Calculated properties

According to DFT (PBE), TiSiO4 (F-43m) has a calculated band gap of 4.01 eV.
At the GLLB-SC level, Ba2MgB6O12 (R-3, No. 148) shows a calculated band gap of 9.03 eV. As measured, it has an optical gap of 6.97 eV (single crystal, UV transmission cut-off).